Compound  Space group  System  Theory  Result  measured
potassium calcium carbonate fluoride (KCa(CO$_3$)F)  P-6m2, hexagonal  -  DFT (r2SCAN)  volume 14.2 Å^3/atom  volume 14.34 Å³/atom (295 K, diffraction)
Ba2Bi  I4/mmm  -  r2SCAN+rVV10, from the optical spectrum  Drude plasma energy ħω_p 1.91 eV  -
MgCdSn2O6  R3  -  hybrid DFT (HSE06)  calculated minimum direct band gap 3.63 eV; crystallographic density D$_x$ 6.48 g/cc; energy above the lowest-energy combination of other phases 27 meV atom⁻¹  -
Al$_2$GaRu$_2$  I4/mmm, tetragonal  wavelength: 633, thickness: 10  DFT (r2SCAN)  reflectance contrast between polarisations at 633 nm 22 points  -
O$_5$Pb$_2$Te  C2/c, monoclinic  -  DFT (r2SCAN)  electron effective mass 0.50 m_0  -
Be$_2$GeLi$_3$Si  R3m, rhombohedral  -  linear response in PBEsol  electron-phonon coupling constant λ 0.59  -
Ti2IrB2  Cmmm  -  DFT (r2SCAN)  volume 11.0 Å^3/atom  -
BaIn  Pm-3m, cubic  wavelength: 633, thickness: 10  PBE, for the best-conducting or the mean polarisation  lowest plasmon energy for the most conductive or the average polarisation 8.88 eV  -
CuGaGe2P4  I-4  -  a calculation of effective masses (r2SCAN on HSE06's structure, without spin-orbit coupling)  m$_h$* along the lightest direction 0.36 m_0; highest hole effective mass in any crystal direction 0.37 m_0; splitting between the top two valence bands at the VBM 0.03 eV; smallest vertical gap to the next band up among states near the conduction band edge 0.49 eV; smallest energy separation to the next band among states near the valence band maximum 0.00 eV; energy of the lowest opposite-spin conduction state above the conduction band minimum 0.00 eV  -
PtTiZn$_2$  Fm-3m, cubic  -  r2SCAN+rVV10  crystallographic density D$_x$ 10.98 g/cc; energy above the lowest-energy combination of other phases 80 meV atom⁻¹; E$_{coh}$ 4.12 eV/atom; density of states at the Fermi energy 0.56 per eV per atom  -
BeLiSi  P6$_3$/mmc, hexagonal  -  DFT (PBEsol)  volume 12.3 Å^3/atom  -
BaCuSb$_2$  P4/nmm, tetragonal  -  r2SCAN+rVV10  median-to-maximum ratio of the plasma frequencies along the three principal axes 1  -